Simulation summary

BaSr4Ca4 (I4/mmm), K substituting for Sr, 1 in 12; r2SCAN; DOS near E<sub>F</sub> (about ±0.4 eV): 1.195 states/eV per atom
NpS (Fm-3m), (001) surface, 5.4 Å film; MVS; net spin moment: 2.04 μB per atom
In<sub>2</sub>Ga<sub>2</sub>SSe<sub>3</sub> (Pm), sheet, 1 layer; mTASK; calculated minimum direct energy gap: 2.926 eV
Ba<sub>2</sub>IrAgN (P4/mmm), Vac<sub>Ba</sub>[0] center, 30-atom cell; r2SCAN; maximum host-atom displacement: 0.486 angstrom
Nb<sub>14</sub>WRh (Cmmm), Vac<sub>Nb</sub>[0] center (site 4 of 6), 32-atom cell; HISS; DOS near E<sub>F</sub> (about ±0.4 eV): 0.918 states/eV per atom
TiNb<sub>2</sub>Ge<sub>6</sub> (C222); r²SCAN+SOC; DOS near E<sub>F</sub> (about ±0.4 eV): 0.305 states/eV per atom
Ni3Sb (Pm-3m); MACE-MPA-0 (machine-learned potential); volume per atom: 12.9 Å3/atom [lab value: Ni3Sb (Pmmn): volume 13.02 Å³/atom (diffraction)]
Ru<sub>2</sub>NiCu(110) (P4/mmm), 5.4 Å film; HSE06 (remark: doubtful: it includes the strain energy of another functional's geometry); surface energy: 2.63 J/m2
K<sub>2</sub>Cu<sub>3</sub>Ge<sub>5</sub>O<sub>14</sub> (P-1), Vac<sub>O</sub>[0] center (site 1 of 7), 48-atom cell; r2SCAN; mean outward displacement of first-shell atoms from the defect site: -0.215 angstrom; maximum host-atom displacement: 0.694 angstrom
Hf<sub>2</sub>TiCrN<sub>4</sub>(100) (I-4m2), 6.6 Å film; HSE06; calculated E<sub>gap</sub>: 0.00 eV
HfV2O7 (Pa-3), In substituting for Hf, 1 in 4; HSE06; calculated largest energy gap near the Fermi level: 4.009 eV; calculated occupied-unoccupied gap: 0.000 eV; cell spin magnetic moment: 1 μB; largest atomic spin magnetic moment: 0.074 μB
Hf4AuS8 (I-4m2), neutral S vacancy (4-fold site), 26-atom cell; r2SCAN; DOS near E<sub>F</sub> (about ±0.4 eV): 0.312 states/eV per atom